Computed values

1. PbCdSn2Se4 in P2/m, +1.6% biaxial strain in the (001) plane, other dimensions held: LDA (remark: without LO-TO splitting) highest Γ-point phonon frequency 148 1/cm
2. rhombohedral ZrPdSi2 in R-3m, no. 166: HSE06 (remark: without LO-TO splitting) highest Γ-point phonon frequency 328 1/cm
3. Cs2O in P42/mnm: N12 cell volume per atom 37 A^3/atom [measured: Cs2O (R-3m): volume = 33.10 Å³/atom (diffraction)]
4. rhombohedral NaK4NBr2 in R-3m, no. 166: PBEsol near-Fermi-level density of states (DOS, window half-width ≈ 0.2 eV) 0.520 states/eV per atom
5. C54 TiSi2 in Fddd, +2.4% uniaxial strain along [100], other dimensions held: PBEsol near-Fermi-level density of states (DOS, window half-width ≈ 0.2 eV) 0.366 states/eV per atom, strain energy 7.882 meV per atom, uniaxial stress (tension positive) 7.285 GPa
6. Zn2SiO4-III, biaxial ε∥ = +0.5%, (010) plane: r²SCAN total (electronic + ionic) dielectric constant 6 [measured: unstrained Zn2SiO4 (R-3): static permittivity = 6.6 (polycrystal, millimetre-wave dielectric measurement)]
7. tetragonal HfZr3Ag2 in P4mm, no. 99: HSE06 near-Fermi-level density of states (DOS, window half-width ≈ 0.2 eV) 0.372 states/eV per atom
8. tetragonal TiNbSi in I4mm, no. 107: MACE-MPA-0 (machine-learned potential) min. optical phonon freq. at Γ (imag. as negative) 173.7 1/cm
9. trigonal SrRu2O6 in P-31m, no. 162: PET-OMAD-S (machine-learned potential) (remark: without LO-TO splitting) highest Γ-point phonon frequency 720 1/cm [measured: highest zone-centre phonon = 632.5 cm⁻¹ (layered hexagonal, Ru honeycomb, powder, 300 K, polarized Raman)]
10. orthorhombic Cu2GeS2Se in Imm2, no. 44, biaxial ε∥ = -1%, (001) plane: HISS cell volume per atom 19 A^3/atom
11. trigonal TiTa2W3N6 in P3m1, no. 156: r²SCAN D_calc 14.04 g/cm3, average nearest-neighbor distance 2.178 Å, cell length a 2.891 Å, length of lattice vector c 17.07 Å, average distance from the W site to its 6 nearest neighbors 2.181 Å
12. AgCd2GaTe4 in I-42m: HSE06 calculated band gap 1.3 eV